{"compound": "Al10NbNi2TaTi2", "space_group": "I4/mmm, no. 139", "method": "PBEsol+SOC", "magnetization M [μ_B/atom]": 0.11}
{"compound": "tetradymite-type Bi2SeTe2", "space_group": "R-3m, no. 166", "system": "-1.5% strain applied along the [1-100] axis", "method": "HSE06+D3", "unit cell dimension a [Å]": 4.246, "length of lattice vector c [Å]": 30.82, "D_calc [g/cm^3]": 7.717, "mean NN distance [Å]": 3.029, "shortest Se–neighbor distance in the first coordination shell [Å]": 3.077, "longest Se bond length in the first coordination shell [Å]": 3.086, "observed": "unstrained Bi2SeTe2 (R-3m): a = 4.284, c = 29.669 Å (X-ray diffraction); unstrained Bi2SeTe2 (kawazulite, R-3m): density 8.08 g/cm³ (calculated from X-ray cell)"}
{"compound": "Al3Ga5Se5Te3", "space_group": "P3m1, no. 156", "system": "at 0.5 GPa", "method": "HSE06+D3", "calculated energy gap [eV]": 1.19}
{"compound": "Al2Co3Zr", "space_group": "P4/mmm, no. 123", "method": "PBEsol+DMFT", "largest screened d-shell local moment in the paramagnetic phase [μ_B]": 0.184, "largest instantaneous d-electron local moment [μ_B]": 1.399, "QP mass enhancement": 1.365}
{"compound": "AlGa4In3P8", "space_group": "Pm, no. 6", "method": "TASK", "onset of the high-absorption region (α ≥ 10/μm) [eV]": 3.335, "589 nm reflectivity [%]": 25.34, "real part of the complex refractive index at 589 nm": 3.027, "extinction coefficient κ (λ = 589 nm)": 0.015, "real part of the complex refractive index at 193 nm": 2.099, "extinction coefficient κ (λ = 193 nm)": 2.796}
{"compound": "Ag2Ge3HgYb3", "space_group": "Amm2, no. 38", "method": "GGA-PBEsol", "V/N [Å³/atom]": 20.4}
{"compound": "Cs3O4Sb", "space_group": "Imm2, no. 44", "method": "mBJ", "electron effective mass m* [mₑ]": 0.60}
{"compound": "Zr3Ti3Ga2", "space_group": "P-6m2", "system": "on the lattice of Zr3Ti3Sn2", "method": "LDA", "calculated energy gap [eV]": 0.00}
{"compound": "GePd3Si2Ti3", "space_group": "P-6, no. 174", "method": "MACE-MPA-0 (machine-learned potential)", "formation energy per atom [eV atom⁻¹]": -0.76}
{"compound": "BaCaP2Zn", "space_group": "Cmc2_1, no. 36", "method": "HSE", "electron effective mass m* [mₑ]": 0.33}
{"compound": "Ni5Sn", "space_group": "Cmmm, no. 65", "system": "+1% equibiaxial strain in (001)", "method": "LDA", "density of electronic states g(E) within roughly 0.2 eV on either side of the Fermi level [states/eV per atom]": 1.481}
{"compound": "Fr3HI2", "space_group": "P-3m1, no. 164", "method": "r2SCAN+SOC", "electron effective mass m* [mₑ]": 0.44}
{"compound": "Cd3PbSe2Te2", "space_group": "Fmm2, no. 42", "method": "PET-OMat-S (machine-learned potential)", "compression modulus [GPa]": 33}
{"compound": "AlTaTi2", "space_group": "P4/mmm, no. 123", "method": "r²SCAN", "density of electronic states g(E) within roughly 0.2 eV on either side of the Fermi level [states/eV per atom]": 1.002, "mean Fermi velocity ⟨v_F⟩ [10⁵ m/s]": 3.441}
{"compound": "K3NaS2Se2Zr", "space_group": "Cmm2, no. 35", "method": "vdW-DF-cx", "calculated energy gap [eV]": 2.58}
{"compound": "MgSiSr", "space_group": "Pnma, no. 62", "system": "uniaxial ε_[100] = +2%, ε_⊥ = 0", "method": "r²SCAN", "ΔE vs. the undeformed cell [meV atom⁻¹]": 3.121, "applied uniaxial stress (σ > 0 for tension) [GPa]": 2.000}